Computed values

Calculations on TiNbAlC (space group P-6m2) (-1% biaxial strain in the (0001) plane) with PW91 yield a density of states within about 0.2 eV of the Fermi level of 0.340 states/eV per atom. With DFT-HSE06, we obtain for In2AlN3 (space group Cmc21) a computed band gap of 2.09 eV. With DFT-PBEsol, we obtain for InAlPAs (space group R3m) a volume of 24.1 Å³/atom. Calculations on SrRuO3 (space group Imma) with HSE03 yield a computed band gap of 0.00 eV. When SrRuO3 (Pnma) is measured, the band gap is 0 eV (a metal, no gap). With DFT-PBEsol, we obtain for lithium bifluoride (LiHF2) (space group R-3m) a lowest optical phonon at the zone centre (negative if imaginary) of 161.2 cm⁻¹ and a mean electronic relative permittivity of 1.941. Calculations on stannite CZTSe (+1.6% biaxial strain in the (001) plane, other dimensions held) with DFT-HSE06 yield a computed band gap of 0.51 eV. When unstrained Cu2ZnSnSe4 (tetragonal (kesterite or stannite), I-4) is measured, the band gap is 0.95 eV (300 K, spectroscopic ellipsometry). With DFT-PBEsol, we obtain for CdPbS2 (space group P4/mmm) (at 4 GPa) a density of states within about 0.2 eV of the Fermi level of 0.140 states/eV per atom. Calculations on In6PAs3Sb2 (space group P3m1) (-1.2% biaxial strain in the (0001) plane) with DFT-PBE yield a strain normal to the (0001) plane of 0.679 %. With DFT-PBE, we obtain for zinc-blende SiGe (+2.4% biaxial strain in the (110) plane) a lowest optical phonon at the zone centre (negative if imaginary) of 377.4 cm⁻¹. With DFT-PBEsol, we obtain for NaLiTe2 (space group P63/mmc) (+1.5% biaxial strain in the (0001) plane, other dimensions held) (remark: doubtful) a density of states within about 0.2 eV of the Fermi level of 0.050 states/eV per atom. With DFT-HSE06, we obtain for AgI (space group F-43m) a computed smallest direct gap of 2.050 eV. When it is measured, the band gap is 2.8 eV (zincblende). With PET-MAD-S 1.6 (machine-learned potential), we obtain for alpha-pentatantalum trisilicide (+1% biaxial strain in the (110) plane) a volume of 16.0 Å³/atom. Experiment gives unstrained Ta5Si3 (I4/mcm) a volume of 15.44 Å³/atom (diffraction). With DFT-PBEsol, we obtain for ScInN2 (space group P4/mmm) (+2.25% shear strain between [100] and [001]) a mean distance to the nearest neighbour of 2.277 Å, a shortest distance from N to its first shell of neighbours of 2.277 Å and a longest distance from N to its first shell of neighbours of 2.304 Å. Calculations on Hf3TiN4 (space group R-3m) (+2.4% biaxial strain in the (10-10) plane) with DFT-PBE yield a volume of 11.5 Å³/atom. Calculations on BST50 (BaSrTi2O6) (space group P4/mmm) (+3% uniaxial strain along [001]) with DFT-PBEsol yield a mean transverse strain of -0.685 %. With DFT-PBEsol, we obtain for Pt2Al (space group P63/mmc) a formation energy of -0.81 eV/atom. Experiment gives Pt2Al (Pmma) a formation enthalpy of -264 kJ/mol (quoted from the de Boer 1988 and Pretorius 1991 compilations).